Computed values

PBEsol predicts that Zn$_{2}$TeSe (space group Pmc2$_{1}$, No. 26) has a volume of 25 Å³/atom.
PBEsol predicts that LaLu2NiAl3Ge2 (space group Amm2) has a volume of 19 Å³/atom.
PBEsol gives In$_{2}$HgAgPd$_{4}$Sc$_{8}$ (space group P2/m, No. 10) a volume of 19 Å³/atom.
r2SCAN+rVV10 predicts that Cu$_{2}$LaP$_{2}$ (space group P$\bar{3}$m1, No. 164) has a volume of 18 Å³/atom.
HSE06 gives RbIBr$_{2}$ (space group C2/m, No. 12) a volume of 40 Å³/atom.
r2SCAN+rVV10 predicts that PtMnSe$_{2}$S$_{2}$ (space group P2/m, No. 10) (remark: not the ground state) has a volume of 20 Å³/atom.
SevenNet-0 (machine-learned potential) predicts that Cu$_{2}$LaMg (space group P6$_{3}$/mmc, No. 194) (remark: doubtful: it relaxed to a cell whose proportions differ from the given one's by over 8%) has a volume of 21 Å³/atom.
rev-vdW-DF2 gives Sn$_{2}$TiS$_{2}$Se$_{4}$ (space group C2/m, No. 12) a volume of 24 Å³/atom.
MACE-MPA-0 (machine-learned potential) predicts that LuGaO$_{3}$ (space group Cmcm, No. 63) has a volume of 11 Å³/atom.
MACE-MPA-0 (machine-learned potential) predicts that YNi4As2 (space group P42/mnm) has a volume of 14 Å³/atom.
r2SCAN+D3(BJ) predicts that CuAuYMg (space group F$\bar{4}$3m, No. 216) has a volume of 19 Å³/atom.
PET-MAD-S 1.6 (machine-learned potential) predicts that In$_{7}$Au$_{2}$Sr$_{3}$ (space group C2/m, No. 12) has a volume of 27 Å³/atom.
HSE06 predicts that SnPd$_{6}$Sr$_{2}$ (space group C2/m, No. 12) has a volume of 20 Å³/atom.
r2SCAN gives M'-TaLuO$_{4}$ a volume of 12 Å³/atom. In experiments on it, the volume is 11.92 Å³/atom (diffraction).
r2SCAN predicts that Fe6Ga2B (space group P-62m) has a volume of 12 Å³/atom.
r2SCAN predicts that InPtTa (space group F$\bar{4}$3m, No. 216) has a volume of 20 Å³/atom.
PET-OMAD-S (machine-learned potential) predicts that TiZrAs$_{2}$TeSe (space group Imm2, No. 44) has a volume of 20 Å³/atom.
HSE06 predicts that TlCsF$_{2}$ (space group C2/m, No. 12) has a volume of 26 Å³/atom.
PET-OMat-S (machine-learned potential) predicts that Al$_{2}$Ga$_{2}$Co$_{3}$ (space group R$\bar{3}$m, No. 166) has a volume of 13 Å³/atom.
r2SCAN+SOC gives AlCu$_{2}$Ta (space group P4/mmm, No. 123) a volume of 14 Å³/atom.
r2SCAN+rVV10 predicts that Sc5Pt4Zn (space group P4/mmm) has a volume of 18 Å³/atom.
PET-OMat-S (machine-learned potential) predicts that Nb$_{2}$C (space group Pnma, No. 62) has a volume of 14 Å³/atom.
rev-vdW-DF2 predicts that Nb6SnWS16 (space group Pm) has a volume of 20 Å³/atom.
PBEsol predicts that Mo$_{2}$CrCN$_{2}$ (space group P$\bar{6}$m2, No. 187) has a volume of 9 Å³/atom.
PBEsol gives ZnRh$_{2}$Ba (space group R3m, No. 160) a volume of 23 Å³/atom.
PET-OMat-S (machine-learned potential) gives Au a volume of 18 Å³/atom. As measured, Au (Fm-3m) has a volume of 16.96 Å³/atom (diffraction).
PBEsol gives GaCuSr$_{2}$O$_{3}$S (space group P4/nmm, No. 129) a volume of 14 Å³/atom.
r2SCAN predicts that Ca4Cd2AsPSb2 (space group Cm) has a volume of 28 Å³/atom.
LDA predicts that InAl$_{2}$YN$_{4}$ (space group C2/m, No. 12) has a volume of 11 Å³/atom.
SevenNet-0 (machine-learned potential) predicts that CdPb$_{4}$S$_{3}$Se$_{2}$ (space group R3m, No. 160) has a volume of 27 Å³/atom.
HSE06 predicts that CaY2Au2ZnIn3 (space group Imm2) has a volume of 23 Å³/atom.
r2SCAN gives Ag$_{4}$Au$_{5}$Pt (space group P4/mmm, No. 123) a volume of 17 Å³/atom.